Simulation summary

Compound, Space group, System, Functional, Remark, ω_max(Γ) [cm-1], observed
ScLi2BS4, "I-4, #82", -, DFT-PBEsol, without LO-TO splitting, 599, -
NaLiS2, P-6m2, -, HISS, without LO-TO splitting, 471, -
PbZn2HgSe2Te2, Cm, -, DFT-PBEsol, without LO-TO splitting, 210, -
Au2Nb, "P6/mmm, #191", at 4 GPa, PET-OMAD-S (machine-learned potential), without LO-TO splitting, 185, -
InLiS2, "P3m1, #156", -, SOGGA, without LO-TO splitting, 400, "InLiS2 (Pna21): highest zone-centre phonon = 400 cm⁻¹ (at room temperature, by infrared reflectivity, on a single crystal)"
GaAg2ScS4, "I-4, #82", -, MACE-MPA-0 (machine-learned potential), without LO-TO splitting, 318, -
Au2B, "P6_3/mmc, #194", -, PET-OMat-S (machine-learned potential), without LO-TO splitting, 415, -
GaTi3N2, "P6_3/mmc, #194", -, DFT-PBEsol, without LO-TO splitting, 588, -